Simulation summary

compound  symmetry  case  theory  remark  result  experiment
SnO2  -  sheet  HSEsol  -  ionization energy 9.71 eV  -
Al<sub>2</sub>As<sub>3</sub>GaIn<sub>3</sub>Sb<sub>3</sub>  Pm, monoclinic  2:2 superlattice  PBEsol  -  density 5.135 g/cm³; mean distance to the nearest neighbour 2.570 Å; lattice constant a 8.723 Å; lattice constant b 4.317 Å; lattice constant c 18.18 Å; β of the conventional cell 90.02 °  -
PtSe<sub>2</sub>  -  two-dimensional (2D) nanosheet, bilayer, parallel stacking, Se over Se  PW91  -  electron affinity 4.56 eV  -
S<sub>2</sub>Sn  -  two-dimensional (2D) nanosheet, bilayer, one layer rotated by 180°, S directly above S  LDA  -  theoretical band gap 1.34 eV  -
ordered In<sub>0.5</sub>Ga<sub>0.5</sub>P<sub>0.5</sub>As<sub>0.5</sub>  P-4m2, tetragonal  2:2 superlattice  r2SCAN+rVV10  -  mean electron effective mass 0.06 m_e  -
PdPtSi<sub>2</sub>  Pmn2<sub>1</sub>, orthorhombic  2:2 superlattice  PBE  doubtful: it includes the strain energy of another functional's geometry  formation energy -0.56 eV/atom  -
C<sub>2</sub>NbSi  P6<sub>3</sub>mc, hexagonal  -  PBEsol  -  density of states within about 0.4 eV of the Fermi level 0.398 states/eV per atom  -
fct CoPt  -  1:1 superlattice  rSCAN  -  net magnetic moment 1.23 μB/atom  CoPt (P4/mmm): net moment = 1.2 μB/atom
GaS  -  sheet, two layers, turned 180°, S over S  PBE+D3(BJ)  -  binding energy of the two layers 0.195 J/m²  -
LaMgO<sub>4</sub>Sc  I4mm, tetragonal  1:1 superlattice  r2SCAN  -  volume 12.3 Å³/atom  -
ordered Cs<sub>0.5</sub>Rb<sub>0.5</sub>O  Pmmn, orthorhombic  1:1 superlattice  MACE-MPA-0+D3(BJ) (machine-learned potential)  -  bulk modulus 24 GPa  -
CoOTeZn  P3m1, trigonal  -  PBE  -  net magnetic moment 0.61 μB/atom  -
Cd2SSe  P63mc  -  HSE06  -  theoretical band gap 1.38 eV  -
Bi2Te3  -  sheet, two layers, turned 180°, Te over Te  HSEsol  -  ionization energy 5.53 eV  -
ordered Cd<sub>2</sub>Mg<sub>0.5</sub>Zn<sub>0.5</sub>N<sub>2</sub>  P4/nmm, tetragonal  2:2 superlattice  SevenNet-l3i5 (machine-learned potential)  -  formation energy 0.40 eV/atom  -
BiLiO<sub>6</sub>Ti<sub>2</sub>  R3, rhombohedral  -  LDA  doubtful: it includes the strain energy of another functional's geometry  formation energy -2.83 eV/atom  -